First-principles data

## HgZnSe2 (P-3m1)
HSE06 results
calculated E$_g$^dir: 1.252 eV

## RbO$_3$Cl (R3m), -0.8% [1$\bar{1}$00] uniaxial strain
PBE results
calculated E$_g$^dir: 5.354 eV

## InAl$_2$P$_3$ (P3m1)
HSE06@PBE results
calculated E$_g$^dir: 2.550 eV

## ordered ZnS$_{0.25}$Se$_{0.5}$Te$_{0.25}$ (Pmm2)
PBE results
calculated E$_g$^dir: 1.155 eV

## TlBiS$_2$ (R$\bar{3}$m)
HSE06@PBE results
calculated E$_g$^dir: 0.874 eV
measured: band gap 0.4 eV

## SbAsN$_2$, nanosheet, biaxial in-plane strain ε = +2.25%
LAK results
calculated E$_g$^dir: 2.244 eV

## zinc blende CdTe (F$\bar{4}$3m)
PW91 results
calculated E$_g$^dir: 0.651 eV
measured: band gap 1.5 eV (bulk)

## ordered AlSb$_{0.25}$P$_{0.75}$ (P$\bar{4}$3m)
HSE06 results
calculated E$_g$^dir: 1.203 eV

## ordered InAs$_{0.5}$P$_{0.5}$ (P3m1), under biaxial strain of -1% in the (0001) plane
B3PW91 results
calculated E$_g$^dir: 1.030 eV

## ordered Cd$_{0.5}$Zn$_{0.5}$Te (P3m1)
PBEsol+D3 results
calculated E$_g$^dir: 0.888 eV

## Cu2O (Pn-3m)
GW (G₀W₀@PBE) results
calculated E$_g$^dir: 0.788 eV
measured: band gap 2.17 eV

## ordered Ga$_{0.5}$Al$_{0.5}$BN$_2$ (Cm)
TPSS results
calculated E$_g$^dir: 3.937 eV

## Zr$_2$SnPtSe$_8$, nanosheet, uniaxial strain ε$_{xx}$ = +1.6%, x ∥ shortest lattice vector
LDA results
calculated E$_g$^dir: 0.338 eV

## ordered WSe$_{1.5}$Te$_{0.5}$, nanosheet
PBE0@PBE results
calculated E$_g$^dir: 2.528 eV

## SnPI (Cm)
r2SCAN results
calculated E$_g$^dir: 0.625 eV

## ordered In$_{0.5}$Ga$_{0.5}$S$_{0.25}$Se$_{0.75}$ (P3m1)
PBE+D3(BJ) results
calculated E$_g$^dir: 0.583 eV

## ordered Ge$_{1.5}$Si$_{1.5}$N$_4$ (Imm2), under biaxial strain of +1% in the (001) plane
PBE0@PBE results
calculated E$_g$^dir: 4.088 eV

## ordered BiSbSe$_{1.5}$Te$_{1.5}$ (Cm), under uniaxial strain of -3% in the [010] direction, other dimensions fixed
LDA results
remark: doubtful: the gap is so narrow that the bands may be crossed or inverted
calculated E$_g$^dir: 0.039 eV

## ordered Sc$_{0.5}$Ga$_{0.5}$N (P3m1), shear strain of +5.4% between the [11$\bar{2}$0] and [0001] directions
PBE results
calculated E$_g$^dir: 2.374 eV

## ordered PbZr$_{0.5}$Ti$_{0.5}$O$_3$ (P4mm)
PBEsol results
calculated E$_g$^dir: 2.804 eV

## SrAl$_2$HfO$_6$ (Imm2)
LAK results
calculated E$_g$^dir: 4.744 eV

## CaSc$_2$Si$_2$ (P4mm)
HSE06 results
calculated E$_g$^dir: 1.026 eV

## InGaO$_3$ (R3c)
HSE06 results
calculated E$_g$^dir: 3.136 eV
measured: InGaO3 (β-Ga2O3 type, C2/m): band gap 3.3 eV (approximate)

## Sr$_2$InTaO$_6$ (P4/mmm), cell parameters taken from Sr$_2$InVO$_6$
HSE06 results
calculated E$_g$^dir: 3.659 eV
measured: unstrained Sr2InTaO6 (P21/c): band gap 3.84 eV (powder, diffuse reflectance)

## Ta2O5 (Pmm2), +0.8% uniaxial strain along [010]
PBE results
calculated E$_g$^dir: 2.658 eV
measured: unstrained Ta2O5 (Amm2): band gap 4.0 eV (powder, diffuse reflectance)

## GaY$_3$N$_4$ (Pm)
HSE06@PBE results
calculated E$_g$^dir: 2.162 eV

## ordered MoS$_{1.5}$Te$_{0.5}$ (P3m1), under uniaxial strain of +1% in the [11$\bar{2}$0] direction, other dimensions fixed
HSE06 results
calculated E$_g$^dir: 1.077 eV

## Rb$_{12}$IClBr$_{10}$ (C2/m), 1.5 GPa
HSE06@PBE results
calculated E$_g$^dir: 5.038 eV

## MgVAsO6 (Cm)
optB88-vdW results
calculated E$_g$^dir: 2.213 eV

## Pt$_3$ZnO$_6$ (Cmmm)
HSE06@PBE results
calculated E$_g$^dir: 1.340 eV

## vacancy-ordered double perovskite Cs$_2$PtI$_6$, under biaxial strain of +1.6% in the (111) plane
HSE06@PBE results
calculated E$_g$^dir: 1.359 eV
measured: unstrained Cs2PtI6 (Fm-3m): band gap 1.3 eV (powder, experimental gap)

## Cd2Ga2O5 (P-3m1), at 4 GPa
GW (G₀W₀@PBE) results
calculated E$_g$^dir: 1.694 eV